According to DFT (PBEsol), ScIn2Al3N6 in P31m has a mean electron mass of 0.30 m_e.
According to DFT (PBEsol), A-lanthanum oxide (-1% biaxial strain in the (0001) plane) (remark: doubtful) has a mean electron mass of 1.32 m_e.
At the DFT (PBE) level, Ge$_{2}$Sc$_{2}$Te$_{5}$ in Cm (remark: doubtful) shows a mean electron mass of 0.81 m_e.
At the PBE+U level, SrPbTi2O6 in Pmm2 (remark: doubtful) shows a mean electron mass of 0.73 m_e.
According to DFT (PBE), ZrSi4GeN8 in I-4 (-1.6% biaxial strain in the (001) plane) has a mean electron mass of 0.47 m_e.
Experimentally, CdF2 (Fm-3m) has an electron mass of 0.4 m_e. At the rev-vdW-DF2 level, fluorite cadmium fluoride shows a mean electron mass of 0.37 m_e.
At the DFT (PBE) level, SnGe$_{2}$N$_{4}$ in R3m shows a mean electron mass of 0.12 m_e.
At the DFT (PBE) level, In2AsPO8 in C2 shows a mean electron mass of 0.46 m_e.
At the WC level, zircon (ZrSiO$_{4}$) (+0.75% uniaxial strain along [001]) (remark: doubtful) shows a mean electron mass of 5.07 m_e.
According to DFT-LDA, a 2D form of Cu$_{2}$WS$_{2}$Se$_{2}$ (-1.6% biaxial strain in its plane) (remark: doubtful) has a mean electron mass of 1.10 m_e.
At the SCAN level, MgLaAlO$_{4}$ in I4mm shows a mean electron mass of 0.39 m_e.
At the r2SCAN+D3(BJ)-ATM level, Ga$_{4}$ScAlN$_{6}$ in Cm (-3.6% uniaxial strain along [001], other dimensions held) shows a mean electron mass of 0.25 m_e.
According to DFT (PBE), HfZrGe$_{2}$O$_{8}$ in I-4 (+1% biaxial strain in the (001) plane) has a mean electron mass of 0.82 m_e.
At the DFT (PBEsol) level, Pb$_{3}$Zr$_{2}$TiO$_{9}$ in Amm2 (remark: doubtful) shows a mean electron mass of 0.34 m_e.
At the DFT (PBEsol) level, YCuOS in P-6m2 (remark: doubtful) shows a mean electron mass of 0.89 m_e.
At the DFT (PBEsol) level, KRbY2Cd2As4 in Cm (-1.5% biaxial strain in the (001) plane) (remark: doubtful) shows a mean electron mass of 0.33 m_e.
At the LAK level, SnSi5 in I-4m2 shows a mean electron mass of 0.30 m_e.
According to AM05, ZrGeO4 in Pmn21 (+1.5% biaxial strain in the (100) plane) has a mean electron mass of 0.37 m_e.
In experiments on unstrained SnO2 (P42/mnm), the electron mass is 0.3 m_e (density-of-states). At the DFT (r2SCAN) level, cassiterite (tin dioxide) (+1.6% biaxial strain in the (001) plane) shows a mean electron mass of 0.21 m_e.
According to DFT (PBE), Ga5AlPAs5 in P3m1 (+1% uniaxial strain along [1-100]) has a mean electron mass of 0.04 m_e.
At the DFT (r2SCAN) level, ScAlN$_{2}$ in P2/m shows a mean electron mass of 0.36 m_e.
At the DFT (r2SCAN) level, CaSrTi$_{2}$O$_{6}$ in Pmm2 shows a mean electron mass of 0.70 m_e.
At the DFT-LDA level, Al$_{2}$PAs in Cm (+1.6% biaxial strain in the (001) plane) (remark: doubtful) shows a mean electron mass of 0.33 m_e.
According to rev-vdW-DF2, SnGe3S4 in Pm (remark: doubtful) has a mean electron mass of 0.25 m_e.
According to DFT (PBEsol), MgZn$_{4}$O$_{5}$ in I-4m2 (+2% biaxial strain in the (110) plane) has a mean electron mass of 0.18 m_e.
According to DFT (r2SCAN), Ba$_{3}$ZrTi$_{2}$O$_{9}$ in Cmm2 (+0.8% biaxial strain in the (100) plane) has a mean electron mass of 0.71 m_e.
According to DFT-LDA, GaAlAs$_{2}$ in P3m1 has a mean electron mass of 0.08 m_e.
At the DFT (PBEsol) level, ScYAl2O6 in P4/mmm shows a mean electron mass of 0.66 m_e.
At the optB86b-vdW level, In$_{3}$AlGa$_{2}$P$_{6}$ in P31m (+2% biaxial strain in the (0001) plane, other dimensions held) shows a mean electron mass of 0.12 m_e.
At the DFT (r2SCAN) level, RbPbI2Br in Pmmm shows a mean electron mass of 0.53 m_e.
Experiment gives InGaP2 (alloy, F-43m) an electron mass of 0.092 m_e (film, optically detected cyclotron resonance). At the LAK level, InGaP$_{2}$ in Pmn2$_{1}$ shows a mean electron mass of 0.13 m_e.
According to PBEsol+D3, magnesium oxide (MgO) (+3% uniaxial strain along [111]) has a mean electron mass of 0.32 m_e.